Computed values

Compound  Space group  Theory  V/N [Å3/atom]  measured
Ca5Ga6V4O24  I4_122, No. 98  hybrid DFT (HSE06)  12.0  -
ScTiN2  P4/nmm  DFT (r2SCAN)  10.3  -
V19Te16  Pm, No. 6  r2SCAN+rVV10  22.1  -
Al12Zr35N25  C2/m, No. 12  DFT-PBEsol  14.0  -
Heusler ScPd2Al  Fm-3m  DFT (r2SCAN)  15.9  -
ZnMnF4  P21/c  r2SCAN+U  11.2  -
Y2Mn2O7  Fd-3m, No. 227  r2SCAN+U  11.1  volume 11.03 Å³/atom (diffraction)
LiSi6N4  Cc, No. 9  r2SCANh  13.0  -
Sr2YSc2O6  I4/mmm, No. 139  DFT (r2SCAN)  14.4  -
CaSc3Rh8Ga4  Pm-3m, No. 221  DFT (r2SCAN)  15.1  -
La2Pd3Hg5  Ibam  DFT (r2SCAN)  22.9  -
K2VMo7S16  P1, No. 1  DFT (r2SCAN)  23.1  -
Mo26Sn  Im-3m, No. 229  DFT (r2SCAN)  15.8  -
CsBa7Cu4(AsO4)7(SO4)  Pm, No. 6  r2SCAN+U  17.5  -
Mg3BeAl4Si4C9  Cmcm  DFT (LDA)  10.3  -
AlV2O4  Imma, No. 74  DFT (r2SCAN)  10.1  AlV2O4 (Fd-3m): volume 9.82 Å³/atom (diffraction)
TiSi(P2O7)2  P-3  r2SCAN+rVV10  12.2  -
Mo3Cr23Fe2Zn2  Amm2, No. 38  DFT-PBEsol  11.7  -
Mo4AuGaN2  P2/m, No. 10  DFT (r2SCAN)  13.1  -
MgHg3S4  P-43m, No. 215  HSEsol  24.3  -
NiTi2Mo7S18  Cm, No. 8  DFT (r2SCAN)  18.5  -
Mn9Al  P4/m, No. 83  DFT (r2SCAN)  14.2  -
Tl3Si26  P-3m1, No. 164  DFT-PBEsol  21.2  -
N2S4O2  P-1, No. 2  r2SCAN+rVV10  18.1  -